PBE run on LaScSi₂O₇ (C2, no. 5), at 8 GPa finished: average electron effective mass = 2.34 m0
r2SCAN run on Ge3SiO8 (C2), -0.8% biaxial strain in the (010) plane finished: average electron effective mass = 0.51 m0
PBE run on cubic double perovskite strontium zinc tungstate, at 8 GPa (remark: without LO-TO splitting) finished: maximum zone-center phonon frequency (no LO-TO splitting) = 884 cm⁻¹ [experimental value: Sr2ZnWO6 (P21/c) at ambient pressure: highest zone-centre phonon 855 cm⁻¹ (powder, Raman)]
r2SCAN run on Mg2Cd2SeTe3 (Cm), -1.6% uniaxial strain along [001] finished: ΔE vs. the undeformed cell = 1.061 meV/atom, uniaxial tensile stress (negative in compression) = -0.609 GPa
PET-OMat-S (machine-learned potential) run on ZrSi₇C₅Ge₃ (Pm, no. 6) finished: wavenumber of the lowest-lying optical phonon at the Brillouin zone centre (negative if imaginary) = 84.15 cm⁻¹
rev-vdW-DF2 run on VHfTaC₃ (P-3m1, no. 164), +0.8% uniaxial strain along [0001] finished: calculated bandgap energy = 0.00 eV
optB88-vdW run on C40 chromium disilicide (P6₂22, no. 180), at 4.5 GPa finished: wavenumber of the lowest-lying optical phonon at the Brillouin zone centre (negative if imaginary) = 211.5 cm⁻¹
PBEsol run on Mo₃SSe₃Te₂, sheet, +1% biaxial strain in its plane finished: ΔE vs. the undeformed cell = 2.380 meV/atom, average in-plane stress σ_2D (+ tensile, − compressive) = 1.280 N/m